Computed values

zinc-blende AlN(110), 12.4 Å slab by PBE+D3 → electron affinity χ 2.94 eV; vs measured: AlN (wurtzite, P63mc): electron affinity 1.9 eV (298 K)
MgCl₂, atomically thin sheet by rSCAN → electron affinity χ 2.58 eV
zinc-blende CdO(110), 9.0 Å slab by rSCAN → electron affinity χ 5.13 eV
GaAs(110), 8.2 Å slab by revPBE+D3 → electron affinity χ 3.59 eV; vs measured: electron affinity 4.07 eV (single crystal, (110) face, photoelectric threshold minus gap)
GaP(110), 21.1 Å slab by DFT-LDA → electron affinity χ 4.46 eV; vs measured: electron affinity 3.74 eV ((110) face, photoemission ionisation energy less the band gap)
tetragonal NaZnSb(100) (P4/nmm), 8.8 Å slab by r2SCAN meta-GGA → electron affinity χ 3.10 eV
monoclinic AlBr₃ (C2/m), atomically thin sheet, N = 2 layers by PBEsol+D3(BJ) → electron affinity χ 2.79 eV
trigonal YScAlN₃(11-20) (P3m1), 6.3 Å slab by DFT-LDA → electron affinity χ 2.34 eV
orthorhombic In₂AlP₃(010) (Imm2), 18.2 Å slab by PW91 → electron affinity χ 4.06 eV
trigonal K₂PtSi₂(11-20) (P-3m1), 11.5 Å slab by r2SCAN meta-GGA → electron affinity χ 3.41 eV
3R-WS2 (R3m), sheet, 2 layers by HSE06@PBE (remark: doubtful: the step to a band edge, which was taken from another method's bands, may not hold here) → electron affinity χ 3.52 eV
trigonal ordered Ga₀.₅Al₀.₅N(11-20) (P3m1), 9.4 Å slab by HSE06@PBE → electron affinity χ 3.08 eV
cubic Cu₂O(111) (Pn-3m), 4.9 Å slab by r2SCAN meta-GGA → electron affinity χ 4.25 eV; vs measured: Cu2O (cuprite, Pn-3m): electron affinity 3.1 eV (300 K, approximate value)
BaPbSn2F8 (C2/m), sheet, 2 layers by HSE06@PBE → electron affinity χ 1.68 eV
trigonal ordered Mg₀.₅Cd₀.₅Se(11-20) (P3m1), 6.5 Å slab by DFT (PBEsol) → electron affinity χ 3.90 eV
zinc-blende SiGe (F-43m), (110) surface, 5.9 Å film, hydrogen-capped by DFT-LDA → electron affinity χ 3.38 eV